First-principles data

r2SCAN+SOC run on NaCl-type SnS finished: bulk modulus K = 59 GPa [observed: SnS (Pnma): bulk modulus = 36.6 GPa (synchrotron powder XRD under pressure)]
rVV10 run on aleksite (PbBi2S2Te2) finished: bulk modulus K = 38 GPa
PET-OMat-S (machine-learned potential) run on Co1 Pd1 Se2 Te2 [P2/m, No. 10] finished: bulk modulus K = 44 GPa
r2SCAN run on B2 RuAl finished: bulk modulus K = 222 GPa [observed: bulk modulus = 208 GPa]
LDA run on Mo finished: bulk modulus K = 291 GPa [observed: bulk modulus = 261 GPa (bcc)]
PET-OMAD-S (machine-learned potential) run on Sn2CS [P63/mmc] finished: bulk modulus K = 91 GPa
PBEsol run on Au finished: bulk modulus K = 175 GPa [observed: bulk modulus = 171.7 GPa (298 K, adiabatic, from single-crystal constants)]
PBE run on rock-salt TiC finished: bulk modulus K = 254 GPa [observed: bulk modulus = 240.1 GPa]
PET-OMat-S (machine-learned potential) run on Cd1 Co3 O4 [Cm, No. 8] (remark: not the ground state) finished: bulk modulus K = 116 GPa
PET-OMat-S (machine-learned potential) run on C1 Hf1 N2 Ti2 [P3m1, No. 156] finished: bulk modulus K = 252 GPa
SevenNet-l3i5 (machine-learned potential) run on Cd2 Mg1 O4 Zn1 [P3m1, No. 156] finished: bulk modulus K = 105 GPa
PET-OMat-S (machine-learned potential) run on Co1 Ni1 Pt1 Si6 [I4mm, No. 107] finished: bulk modulus K = 147 GPa
MACE-MPA-0 (machine-learned potential) run on As2 Ni1 [Fm-3m, No. 225] finished: bulk modulus K = 120 GPa
PET-OMat-S (machine-learned potential) run on Al10 Nb1 Ta1 [P312, No. 149] finished: bulk modulus K = 107 GPa
PET-OMAD-S (machine-learned potential) run on Al2 As4 In1 Lu1 [P4/mmm, No. 123] finished: bulk modulus K = 76 GPa
PET-MAD-S 1.6 (machine-learned potential) run on C1 N3 Nb4 [P-3m1, No. 164] finished: bulk modulus K = 267 GPa